Within PBE, Nb2AsP (space group Imm2, orthorhombic) is found to have a volume of 16.8 Å³ per atom.

Sr3HfSnO7 (space group I4mm, tetragonal) (+2.25% equibiaxial strain in (001)) was studied in r²SCAN, where its calculated bandgap equals 3.55 eV.

CSiO4 (space group P-6m2) was studied in LDA, where its volume equals 13.1 Å³ per atom.

Measurements on Cu2ZnSnS4 (I-4) find a volume of 20.02 Å³/atom (293 K, diffraction). Within PET-OMat-S+D3(BJ) (machine-learned potential), copper zinc tin sulfide (Cu2ZnSnS4) (space group Pmn21, orthorhombic) is found to have a volume of 19.5 Å³ per atom.

When GaN (P63mc) is measured, the C33 is 398 GPa (wurtzite, single crystal, bulk), the C44 is 105 GPa (single crystal, 300 K), the Poisson's ratio is 0.255 (isotropic average of measured elastic constants), the nanoindentation hardness is 15.5 GPa (wurtzite, 300 K), the longitudinal speed of sound is 7.8 km/s (from the single-crystal elastic constants) and the transverse speed of sound is 4.444 km/s (single crystal, average of measured single-crystal elastic constants). Within PBE, wurtzite GaN (space group P63mc) is found to have a stiffness matrix element C33 of 354.1 GPa, a stiffness matrix element C44 of 89.30 GPa, a ν (Hill average) of 0.246, a Vickers hardness (empirical model) of 15.77 GPa, a longitudinal sound velocity vl (polycrystalline) of 7.243 km/s and a transverse acoustic velocity vT in polycrystalline form of 4.204 km/s.

In the lab, CuI (F-43m) shows a hole mass of 1.4 m_e (from emission band temperature shift, exciton-electron collision emission). γ-CuI (space group F-43m) was studied in PBE+U, where its mh* (harmonic average over directions) equals 0.431 m₀.

titanium monosilicide (TiSi) (space group Cmmm, orthorhombic) (-1% equibiaxial strain in (010)) was studied in MACE-MPA-0 (machine-learned potential) (remark: without LO-TO splitting), where its maximum zone-center phonon frequency (no LO-TO splitting) equals 393 cm-1.

ZrSnO4 (space group Pnc2, orthorhombic) was studied in rigid-ion Morse (force field), where its volume equals 12.3 Å³ per atom.

Within PBE, HfTi2VSi4 (space group Pmmm, orthorhombic) is found to have a theoretical density of 6.070 g/cm³, a mean nearest-neighbour distance of 2.587 Å, a lattice constant a of 3.615 Å, a b-axis lattice constant of 4.367 Å, a lattice parameter c of 7.583 Å and a mean Hf-site bond distance (CN = 12) of 2.825 Å.

KLiTa2O6 (space group C2, monoclinic) (-1% equibiaxial strain in (010)) was studied in SevenNet-0 (machine-learned potential), where its E(ε) − E(0) equals 1.183 meV per atom and its avg. in-plane stress (+ = tension) equals -1.365 GPa.

Within PBE, a sheet of TaS2 is found to have a minimum optical phonon frequency ω_min at the Γ point (imaginary modes negative) of 218.3 cm-1.

NaBi2 (space group Fd-3m, cubic) was studied in r²SCAN, where its volume equals 34.3 Å³ per atom.

Within PBE, calcium titanium oxide (CaTiO3) (space group Imma, orthorhombic) (with the lattice vectors of SrTiO3) (remark: doubtful) is found to have a mh* (harmonic average over directions) of 1.998 m₀.

Experiment gives unstrained Fe (γ (fcc)) an ordered moment of 0.7 μB (for Fe, precipitates in fcc copper, 1.5-4.6 K, neutron diffraction). Fe (space group I4/mmm) (+2.4% biaxial strain in the (001) plane) was studied in PBE, where its DOS near EF (about ±0.4 eV) equals 1.453 states/eV per atom, its highest Gamma-point phonon wavenumber of the calculated cell equals 252.5 cm-1, its largest local magnetic moment (spin contribution) equals 1.596 Bohr magnetons, its E(ε) − E(0) equals 17.65 meV per atom and its avg. in-plane stress (+ = tension) equals 10.31 GPa.

LaB12Pb (space group P4/mmm, tetragonal) was studied in MACE-MPA-0 (machine-learned potential), where its stiffness matrix element C44 equals 66.71 GPa.

Within MACE-MPA-0 (machine-learned potential), WRuSi (space group F-43m, cubic) is found to have a shear modulus (VRH average) of 78.80 GPa, a polycrystalline Young's modulus (Hill) of 215.3 GPa, a stiffness matrix element C11 of 353.8 GPa, a stiffness matrix element C12 of 225.9 GPa, a stiffness matrix element C44 of 90.57 GPa and a ν (Hill average) of 0.366.